Calculated properties

Formula & Space group & Case & Method & Result & experiment \\
\hline
In$_2$AlNSb$_2$ & I$\bar{4}$m2 & -1% biaxial strain in the (001) plane & LAK & electronic DOS in a window of about ±0.2 eV centered on the Fermi energy 0.184 states/eV per atom; energy difference ΔE with respect to the unstrained lattice 1.732 meV/atom; mean in-plane stress σ$_∥$ (positive = tensile) -0.809 GPa & - \\
Si & Ia-3 & - & DFT (PBEsol) & atomic volume 18.2 Å^3/atom & volume = 18.26 Å³/atom (diffraction) \\
gallium monophosphide & R$\bar{3}$m & - & GW (G₀W₀@PBE) & theoretical smallest direct gap 1.867 eV & GaP (F-43m): smallest direct gap = 2.9 eV \\
CaAgAs & P6$_3$/mmc & on the lattice of SrAgAs & MACE-MPA-0 (machine-learned potential) & G$_{Hill}$ 16.21 GPa; E$_{VRH}$ 41.46 GPa; C11 76.28 GPa; C12 42.06 GPa; C13 11.66 GPa; C33 34.68 GPa & - \\